{"formula": "HfZrCrN3", "sg": "Imm2", "case": "external pressure of 8 GPa", "xc": "SevenNet-l3i5 (machine-learned potential)", "volume [Å³ per atom]": 10.7}
{"formula": "NbN", "sg": "I4_1md", "xc": "DFT-PBEsol", "volume [Å³ per atom]": 10.7, "lab value": "NbN (Fm-3m): volume = 10.57 Å³/atom (diffraction)"}